We ran SG4 on cubic PtZnSi (space group F-43m) (remark: without LO-TO splitting) and found that its highest Γ-point phonon frequency is 247 cm⁻¹. When MoPd4 (space group I4/m) (+3% biaxial strain in the (001) plane) is calculated with DFT-r2SCAN, the perpendicular strain ε_⊥ along the (001) normal is -3.772 %. We ran DFT-r2SCAN on tetragonal BaLu2As2 (space group I4/mmm) and found that its volume per atom is 29 Å³/atom. We ran DFT-PBEsol on ScIn2AlN4 (space group I-4) and found that its elastic constant C13 is 131.5 GPa, its elastic constant C33 is 202.5 GPa, its elastic constant C44 is 84.47 GPa, its Poisson's ratio from the Hill-averaged bulk and shear moduli is 0.331, its longitudinal wave speed c_L in a polycrystal is 6.533 km/s and its transverse acoustic velocity v_T in polycrystalline form is 3.283 km/s. We ran DFT-r2SCAN on zinc-blende MgSe (space group F-43m) and found that its orientation-averaged phonon thermal conductivity at 300 K is 27.61 W m⁻¹ K⁻¹ and its average lattice thermal conductivity of the isotopically pure crystal at 300 K is 30.59 W m⁻¹ K⁻¹. We ran DFT-r2SCAN on hexagonal MoNiSn (space group P63/mmc) and found that its crystal density is 9.848 g/cm^3, its average nearest-neighbor distance is 2.610 angstrom, its lattice parameter a is 4.414 angstrom, its lattice constant c is 5.464 angstrom and its average nearest-neighbor distance at the 14-coordinate Mo site is 2.869 angstrom. We ran DFT-r2SCAN on β-Si3N4 (space group P63/m) (at 9 GPa) and found that its softest optical mode frequency at q = 0 (negative if unstable) is 178.3 cm⁻¹, its orientation-averaged phonon thermal conductivity at 300 K is 176.0 W m⁻¹ K⁻¹, its lattice thermal conductivity perpendicular to the c axis at 300 K is 115.5 W m⁻¹ K⁻¹, its lattice thermal conductivity parallel to c (300 K) is 297.1 W m⁻¹ K⁻¹ and its average lattice thermal conductivity of the isotopically pure crystal at 300 K is 184.5 W m⁻¹ K⁻¹. In the lab, Si3N4 (P63/m) at ambient pressure shows a thermal conductivity of 30 W/(m K) (ceramic, hot-pressed with sintering aids) and a thermal conductivity of 69 W/(m K) (in the basal plane, 300 K). In the lab, Si3N4 (β, P63/m) at ambient pressure shows a thermal conductivity of 180 W/(m K) (along c, from thermal diffusivity). We ran SevenNet-0 (machine-learned potential) on monoclinic BaBiO3 (space group C2/m) and found that its softest optical mode frequency at q = 0 (negative if unstable) is 42.63 cm⁻¹. We ran HSE03 on orthorhombic MgScTiCSn (space group Pmmm) (+2.25% [010] uniaxial strain) and found that its calculated bandgap energy is 0.0 eV. When GeCu2O4 (space group Fddd) (+2% biaxial strain in the (110) plane) is calculated with DFT-PBEsol (remark: doubtful: it relaxed to a cell whose proportions differ from the given one's by over 8%), the softest optical mode frequency at q = 0 (negative if unstable) is 95.17 cm⁻¹. When monoclinic Ca4Sn2SeS7 (space group Pm) is calculated with DFT-PBEsol, the longitudinal wave speed c_L in a polycrystal is 5.197 km/s, the transverse acoustic velocity v_T in polycrystalline form is 2.905 km/s and the θ_D from elastic constants is 340.6 K. We ran DFT-PBEsol on tetragonal IrCu4Al5 (space group P4/m) (remark: without LO-TO splitting) and found that its highest Γ-point phonon frequency is 381 cm⁻¹. We ran optB86b-vdW on Cu2MoBr6 (space group R-3) (-1.2% biaxial strain in the (0001) plane) and found that its net spin moment is 0.2 μ_B/atom. We ran r²SCAN+D4 on Ag2Al2S3Te (space group C2) (remark: doubtful) and found that its harmonic mean of the directional hole effective masses is 1.371 m0. When wurtzite GaSb (space group P63mc) is calculated with DFT (LDA) (remark: doubtful: the gap is so narrow that the bands may be crossed or inverted), the calculated bandgap energy is 0.1 eV. In the lab, GaSb (P63mc) shows a band gap of 0.84 eV (nanostructure, monochromated valence EELS onset). We ran TPSS on tetragonal Bi2O2Te (space group I4/mmm) (-1.6% (001) biaxial strain) and found that its calculated bandgap energy is 0.0 eV. When CaCu2S2 (space group P-3m1) is calculated with DFT-PBEsol, the ΔE_f is -1.0 eV atom⁻¹. When trigonal Y3LuO6 (space group P3m1) is calculated with LAK (remark: doubtful: it includes the strain energy of another functional's geometry), the ΔE_f is -3.8 eV atom⁻¹. We ran MS0 on TaAu (space group P4/mmm) (on the lattice of TaPt) and found that its mean density of states in a window of roughly ±0.2 eV centred on E_F is 0.639 states/eV per atom and its mean carrier speed at the Fermi energy is 6.650 10⁵ m/s. When cubic antiperovskite Mg3NSb is calculated with DFT-r2SCAN, the Poisson's ratio from the Hill-averaged bulk and shear moduli is 0.188, the longitudinal wave speed c_L in a polycrystal is 6.500 km/s, the transverse acoustic velocity v_T in polycrystalline form is 4.031 km/s and the θ_D from elastic constants is 521.4 K. We ran HISS on monoclinic Ag2Al (space group C2/c) (at the lattice parameters of Ag2In) and found that its calculated bandgap energy is 0.0 eV. When orthorhombic V5Pt (space group Cmmm) is calculated with DFT-PBEsol, the bulk elastic modulus is 228 GPa. When triclinic K2Ca2I5Br (space group P1) is calculated with DFT-PBEsol, the bulk elastic modulus is 14 GPa. We ran DFT-HSE06 on orthorhombic Cu2HgGeS2Te2 (space group Fmm2) (+0.8% (010) biaxial strain) (remark: doubtful) and found that its calculated bandgap energy is 0.6 eV.